Computed values

| Formula | Symmetry | Theory | Result | experimental value |
|---|---|---|---|---|
| khatyrkite (copper dialuminide) | - | r2SCANh | lattice constant a 6.036 Å; lattice constant c 4.731 Å | a = 6.05 Å (C16) |
| tetragonal TlInSe2 | I4/mcm | rev-vdW-DF2 | lattice constant a 8.086 Å; lattice constant c 6.909 Å | a = 8.064, c = 6.833 Å (diffraction) |
| NdAlGe | I4_1md | r2SCAN+D3 | lattice constant a 4.241 Å; lattice constant c 14.613 Å | a = 4.226, c = 14.604 Å (tetragonal LaPtSi type, 20 K, neutron powder diffraction) |
| defect chalcopyrite mercury gallium selenide | - | PBEsol | lattice constant a 5.728 Å; lattice constant c 10.808 Å | a = 5.7 Å |
| C40 TaSi2 | P6422 | BLYP | lattice constant a 4.897 Å; lattice constant c 6.652 Å | a = 4.773, c = 6.552 Å (CrSi2 type) |
| CsCl-type LuIr | - | revPBE+D3 | lattice constant a 3.311 Å | a = 3.332 Å (CsCl type) |
| BaFeF4 | Cmc2_1 | RPBE | lattice constant a 4.374 Å; lattice constant b 15.522 Å; lattice constant c 5.979 Å | a = 4.24 Å (on the paper's own axes) |
| K2S | Fm-3m | BLYP | lattice constant a 7.567 Å | a = 7.39 Å (fluorite, X-ray diffraction) |